Simulation summary

* calcium hydride bromide (CaHBr) (No. 129): PBE average volume per atom 22.2 Å³/atom; vs lab value: volume = 19.62 Å³/atom (diffraction)
* GdAuSn (Pnma): r²SCAN average volume per atom 23.5 Å³/atom
* thulium pentaphosphide (TmP₅) (No. 11): r²SCAN average volume per atom 19.9 Å³/atom
* Na₂GdAcTe₄ (No. 66): r²SCAN+rVV10 average volume per atom 33.8 Å³/atom
* LaLu₃O₆ (No. 146): r²SCANh average volume per atom 14.3 Å³/atom
* Li3Tc3Ir4Pd2 (P-6m2): r²SCAN average volume per atom 13.9 Å³/atom
* W₂MoTe₆ (No. 8): r²SCAN+rVV10 average volume per atom 26.0 Å³/atom
* vacancy-ordered double perovskite Cs2SnCl6 (Fm-3m): r²SCAN+rVV10 average volume per atom 30.2 Å³/atom; vs lab value: volume = 30.77 Å³/atom (diffraction)
* LuThBi (No. 139): r²SCAN+rVV10 average volume per atom 29.5 Å³/atom
* MnTiI₂Cl₂ (No. 15): r²SCAN+U+rVV10 average volume per atom 29.2 Å³/atom
* iridium(III) sulfide (Ir₂S₃) (No. 60): r²SCAN+rVV10 average volume per atom 15.7 Å³/atom
* NaAlH₂ (No. 63): r²SCAN average volume per atom 15.6 Å³/atom
* RbF (Pm-3m): r²SCAN+rVV10 average volume per atom 18.7 Å³/atom; vs lab value: RbF (Fm-3m): volume = 22.43 Å³/atom (diffraction)
* Ca₃Fe₃O₈ (No. 10): r²SCAN+U average volume per atom 11.5 Å³/atom
* Lu₂CdTiO₆ (No. 146): r²SCAN average volume per atom 12.6 Å³/atom
* strontium plumbate (SrPbO₃) (No. 62): PBE average volume per atom 15.3 Å³/atom; vs lab value: volume = 14.54 Å³/atom (diffraction)
* LiFePd₂ (No. 225): PBE average volume per atom 13.8 Å³/atom
* Ca₄MnO₅ (No. 11): r²SCAN+U average volume per atom 13.2 Å³/atom
* BaMnO₂ (No. 63): r²SCAN average volume per atom 16.8 Å³/atom
* MnHfN₂ (No. 156): r²SCAN average volume per atom 12.3 Å³/atom
* La₂MnPdO₆ (No. 14): PBE average volume per atom 12.9 Å³/atom
* InAlSb₂ (No. 115): r²SCAN+rVV10 average volume per atom 31.8 Å³/atom
* Rb₄Au₅ (No. 12): r²SCAN average volume per atom 33.2 Å³/atom
* NaCaBi (Pnma): r²SCAN average volume per atom 30.6 Å³/atom
* Rb₂LuYO₄ (No. 58): HSE06 average volume per atom 16.7 Å³/atom
* CeCo2AsN (Cmcm): r²SCAN average volume per atom 13.7 Å³/atom
* BaMnRuP2 (Cmme): r²SCAN average volume per atom 20.2 Å³/atom
* RbBaBr₃ (No. 62): r²SCAN+rVV10 average volume per atom 41.3 Å³/atom
* lanthanum metaborate (LaB₃O₆) (No. 4): r²SCAN average volume per atom 8.9 Å³/atom; vs lab value: LaB3O6 (C2/c): volume = 10.53 Å³/atom (diffraction)
* Mg2RuH4 (Cmcm): r²SCAN+rVV10 average volume per atom 9.9 Å³/atom; vs lab value: volume = 10.00 Å³/atom (diffraction)
* copper hydroxyfluoride (Cu(OH)F) (No. 4): r²SCAN+rVV10 average volume per atom 8.9 Å³/atom; vs lab value: Cu(OH)F (P21/c): volume = 9.87 Å³/atom (diffraction)
* CuPa₂O₆ (No. 64): r²SCAN average volume per atom 12.3 Å³/atom